Computed values

crystal, space group, case, lab value, method, volume [Å^3/atom]
Al3 C5 Zr3, "P6_3/mmc, hexagonal", -1.5% (10-10) biaxial strain, -, GGA-PBEsol, 11.8
Ga4 Ni3 Pt1, "R3, rhombohedral", +0.5% (0001) biaxial strain, -, GGA-PBE, 13.5
WMo, Cmmm, -2% biaxial strain in the (010) plane, -, r2SCAN meta-GGA, 15.5
Ni1 Pd2 Ru1 Si8, "Cm, monoclinic", -, -, PET-OMat-S (machine-learned potential), 15.2
Ba1 Ir6 Sc1 Si4, "P6/mmm, hexagonal", pressurized to 12 GPa, -, GGA-PBEsol, 15.6
Bi2 Pd3 Se2, "C2/m, monoclinic", +3% (010) biaxial strain, -, GGA-PBEsol, 22.0
TaZrTi2N4, C2/m, -, -, SevenNet-l3i5 (machine-learned potential), 10.5
AuCuPb4Sn4, C2, -, -, GGA-PBEsol, 25.7
α-Ge3N4, -, -, -, GGA-PBEsol, 12.5
Ba2 O6 Pb1 Zr1, "P4/mmm, tetragonal", -3% (001) biaxial strain, -, PET-OMAD-S+D3(BJ) (machine-learned potential), 14.2
Pb5C4Ge, R3m, -, -, GGA-PBEsol, 20.7
Bi1 Na1 S2, "I4_1/amd, tetragonal", -, -, SevenNet-l3i5+D3(BJ) (machine-learned potential), 22.8
HfMoN2, P-3m1, +0.8% biaxial strain in the (11-20) plane, -, GGA-PBE, 11.1
O6 Pb2 Sb1 Sc1, "Imm2, orthorhombic", -0.8% (100) biaxial strain, -, DFT-LDA, 13.1
cubic perovskite RbZnF3, Pm-3m, +0.5% biaxial strain in the (111) plane, unstrained RbZnF3 (P63/mmc): volume = 14.50 Å³/atom (diffraction), SevenNet-l3i5 (machine-learned potential), 14.8
Re1 S1 Se1, "R3m, rhombohedral", -, -, PBE+D3(BJ), 18.0
Ge1 Si5, "Imm2, orthorhombic", -, -, GGA-PBEsol, 20.4
zincblende GaBi, "F-43m, cubic", -, -, r2SCAN meta-GGA, 32.1
Ag1 In1 Li2, "Fm-3m, cubic", -, Ag1 In1 Li2 (F-43m): volume = 17.74 Å³/atom (diffraction), DFT-LDA, 15.4
As1 Ga4 P3, "P-4m2, tetragonal", -2.4% (001) biaxial strain, -, GGA-PBEsol, 20.6
Cs2PbSnI6, P4/m, at 2 GPa, -, DFT-LDA, 40.7
Al3 N1 P1 Sb1, "P3m1, trigonal", -1.5% uniaxial strain parallel to [11-20], -, MACE-MPA-0 (machine-learned potential), 19.1
wurtzite AlAs, "P6_3mc, hexagonal", -, AlAs (F-43m): volume = 22.67 Å³/atom (diffraction), DFT-LDA, 22.4
Fe2PtPd, Pmmm, -, -, GGA-PBEsol, 13.3